First-principles data

When CsPbCO3F (space group P-6m2) (+0.5% biaxial strain in the (0001) plane) is calculated with HSE06, the computed VBM–CBM gap is 4.76 eV. In the lab, unstrained CsPbCO3F (P-6m2) shows a band gap of 4.15 eV. We ran optB88-vdW on Ba4B2O6BrCl (space group P3m1) (remark: doubtful: it includes the strain energy of another functional's geometry) and found that its E_form is -3.06 eV/atom.